{"formula": "Bi2As2Se3Te3", "case": "sheet", "xc": "PBEsol", "average nearest-neighbor distance [angstrom]": 2.794, "thickness excluding van der Waals radii [angstrom]": 7.209, "cell length a [angstrom]": 4.044, "b lattice parameter [angstrom]": 6.979, "mean As–neighbor distance (6 nearest neighbors) [angstrom]": 2.808}
{"formula": "Ca2MoWO8", "sg": "I-4", "xc": "LDA", "E_form [eV atom⁻¹]": -2.9}
{"formula": "pyrite-type PtSb2", "sg": "Pa-3", "case": "neutral Sb-on-Pt antisite, 24-atom cell, Sb-rich", "xc": "PBEsol", "E_f [eV]": 1.5}
{"formula": "(11-20) AlGaO3 surface", "sg": "No. 161", "case": "9.7 Å film", "xc": "HSE06@PBE", "calculated band gap E_g [eV]": 4.1, "experiment": "AlGaO3 (alloy, R-3c): band gap 6.45 eV (film, XPS energy-loss onset)"}
{"formula": "(100) TaNbP2 surface", "sg": "No. 44", "case": "5.0 Å film", "xc": "PBEsol", "E_vac − E_F [eV]": 4.6}
{"formula": "bismuth selenide", "case": "sheet", "xc": "PBEsol", "cell length a [angstrom]": 4.111, "average nearest-neighbor distance [angstrom]": 2.885, "thickness excluding van der Waals radii [angstrom]": 6.977, "mean Bi–neighbor distance (6 nearest neighbors) [angstrom]": 2.949}
{"formula": "WCr2P3", "sg": "No. 187", "case": "neutral P on the Cr site, 24-atom cell, from the pure elements", "xc": "PBEsol", "E_f [eV]": 3.5}
{"formula": "CoFe", "case": "(100) film, about 8 Å thick, with Pt for the outermost Fe", "xc": "PBE", "remark": "doubtful", "near-E_F spin polarization [%]": -63.18}
{"formula": "Cu6Br2FI3", "sg": "No. 157", "xc": "PBE", "remark": "doubtful: it includes the strain energy of another functional's geometry", "alloy formation enthalpy from the P3m1 parent compounds Cu2BrI and Cu2FI [meV atom⁻¹]": 9.747}
{"formula": "(11-20) GaAlB2N4 surface", "sg": "No. 156", "case": "7.2 Å film", "xc": "PBEsol", "average nearest-neighbor distance [angstrom]": 1.598, "film thickness measured between the outermost atomic centers [angstrom]": 6.070, "shortest interatomic distance [angstrom]": 1.431}
{"formula": "BaCu2As2", "sg": "I4/mmm", "xc": "PBEsol", "density of states N(E) averaged over approximately E_F ± 0.4 eV [states/eV per atom]": 0.438}
{"formula": "Ag3In2Sn", "sg": "No. 123", "case": "Li at the Ag position (next to 4 Ag and 8 In), 8.33% Li", "xc": "r2SCAN", "density of states N(E) averaged over approximately E_F ± 0.4 eV [states/eV per atom]": 0.322}